Computed values

When CsCl-type CsI (ε_biax = -3.6% in the (110) plane) is calculated with SCAN, the volume is 46.2 Å3/atom. Experiment gives unstrained CsI (Pm-3m) a volume of 47.62 Å³/atom (diffraction).